Ca3GaZn2 (P4/mmm), (100) plane strained biaxially by -0.5%
functional: PET-OMAD-S (machine-learned potential)
lowest ω_opt(Γ) (< 0 if imaginary): 84.45 cm-1

Cd2CsCu2KS4 (Cmm2)
functional: LDA+U
electron effective mass m*: 0.31 m_e

ClCoF (P21/m)
functional: rVV10
remark: without LO-TO splitting
highest optical phonon frequency at Γ: 351 cm-1

FeNbSb (F-43m)
functional: DFT-HSE06
theoretical minimum direct band gap: 2.134 eV

GaO4P (I-4)
functional: DFT-r2SCAN
theoretical E_gap: 5.53 eV
experiment: GaO4P (P3121): band gap 7.1 eV

AlDyMgPb2 (P3m1)
functional: DFT-PBEsol
crystallographic density D_x: 7.700 g/cm^3
mean nearest-neighbor separation: 2.914 Å
length of lattice vector a: 4.606 Å
c: 7.373 Å
mean Dy-site bond distance (CN = 6): 3.161 Å

BiPSe3 (R3m), at 3 GPa
functional: HSE06+D3(BJ)
theoretical minimum direct band gap: 0.488 eV

Ag2AlCu2InTi2 (P-4m2)
functional: DFT-r2SCAN
crystallographic density D_x: 7.661 g/cm^3
mean nearest-neighbor separation: 2.703 Å
length of lattice vector a: 4.440 Å
c: 6.381 Å
mean Ag-site bond distance (CN = 13): 2.879 Å